DFT results

At the DFT-r2SCAN level, RhPt2Zn (R-3m) shows a D(E) averaged from about 0.2 eV below to about 0.2 eV above E_F of 0.692 states/eV per atom, an average electron speed at the Fermi level of 4.661 10⁵ m/s, a spin polarization ratio near the Fermi energy of -13.00 % and a max. atomic spin moment m_s of 1.026 μB.

At the DFT-r2SCAN level, Sc2HfO5 (Cmcm) shows an E_form of -3.89 eV/atom.

At the TASK level, RhAuCuZn (F-43m) shows a D(E) averaged from about 0.4 eV below to about 0.4 eV above E_F of 0.257 states/eV per atom.

At the DFT-r2SCAN level, In5GeS4 (I4/m) shows a D(E) averaged from about 0.4 eV below to about 0.4 eV above E_F of 0.236 states/eV per atom.

According to r2SCAN+D3(BJ), SnHgSe2 (R3m) (remark: doubtful) has a reciprocal of the direction-averaged inverse hole effective mass of 1.234 m₀.

At the r2SCAN+D3(BJ) level, the (010) surface plane of Pt5PdGe2Si (Amm2) (11.4 Å slab) (remark: doubtful: it includes the strain energy of another functional's geometry) shows an E_surf of 1.81 J/m2.

According to DFT-PBEsol, the (11-20) surface plane of CoCuO3 (R-3) (4.8 Å slab) (remark: doubtful) has a work function of 6.06 eV.

At the DFT (LDA) level, Zr2Nb3TaGe4 (Pm) (remark: doubtful: it includes the strain energy of another functional's geometry) shows an E_form of -0.63 eV/atom.

According to DFT-HSE06, HfTi4C5 (I4/m) has a calculated band gap E_g of 0.00 eV.

At the DFT-PBEsol level, the (100) surface of Co2Pt (Pnma) (5.1 Å film) shows a magnetization M of 1.38 Bohr magnetons per atom.

According to LDA+U, BaFe2P2O8 (R-3) has a max. atomic spin moment m_s of 3.800 μB. Experiment gives BaFe2P2O8 (R-3) an ordered moment of 5 μB (for Fe, powder neutron diffraction).

At the SevenNet-0 (machine-learned potential) level, Ag at the In position in indium monotelluride (Fm-3m) (1 in every 16 substituted) shows a substitution energy E_sub of 0.39 eV.

According to DFT-PBEsol, a neutral Co interstitial in Co2Ga3 (P-3m1) (simulation box of 30 atoms) has a D(E) averaged from about 0.4 eV below to about 0.4 eV above E_F of 0.699 states/eV per atom.

According to DFT-HSE06, the (001) surface plane of RhBiSe (P2_13) (12.6 Å slab) has an electron affinity χ of 4.38 eV.

According to DFT-HSE06, the (010) surface plane of Sc3CoAg2 (Cmmm) (20.5 Å slab) has a calculated band gap E_g of 0.00 eV.

According to HSE03, magnesium chromate (C2/m) has a calculated largest energy gap near the Fermi level of 3.669 eV and a calculated HOMO-LUMO gap of 3.669 eV.